Calculated properties

Eu2O2(CO3) (space group Cmcm, #63) was studied in the Hubbard-I limit (on PBEsol, with multiplets scaled to measurement), where its valence of the lanthanide in the Hubbard-I limit equals 3 and its charge-transfer energy from the filled bands to the 4f shell equals 3.3 eV.
Within the Hubbard-I limit (on PBEsol, with multiplets scaled to measurement), Yb2O3 (space group R-3c) is found to have a valence of the lanthanide in the Hubbard-I limit of 3 and a charge-transfer energy from the filled bands to the 4f shell of 4.2 eV.
YbAs2O4Cl (space group Pnc2, #30) was studied in the Hubbard-I limit (on PBEsol, with multiplets scaled to measurement), where its valence of the lanthanide in the Hubbard-I limit equals 3 and its charge-transfer energy from the filled bands to the 4f shell equals 3.2 eV.
EuBO3 (space group P212121) was studied in the Hubbard-I limit (on PBEsol, with multiplets scaled to measurement), where its valence of the lanthanide in the Hubbard-I limit equals 3 and its charge-transfer energy from the filled bands to the 4f shell equals 3.0 eV.
Eu(OH)2Cl (space group P21/m) was studied in the Hubbard-I limit (on PBEsol, with multiplets scaled to measurement), where its valence of the lanthanide in the Hubbard-I limit equals 3 and its charge-transfer energy from the filled bands to the 4f shell equals 3.2 eV.
SmMoTe5 (samarium molybdenum telluride) (space group P-1, #2) was studied in the Hubbard-I limit (on PBEsol, with multiplets scaled to measurement), where its valence of the lanthanide in the Hubbard-I limit equals 3 and its height of the empty 4f level above the Fermi level equals 1.18 eV.
NaYbSi2O6 (space group C2/c, #15) was studied in the Hubbard-I limit (on PBEsol, with multiplets scaled to measurement), where its valence of the lanthanide in the Hubbard-I limit equals 3 and its charge-transfer energy from the filled bands to the 4f shell equals 4.5 eV.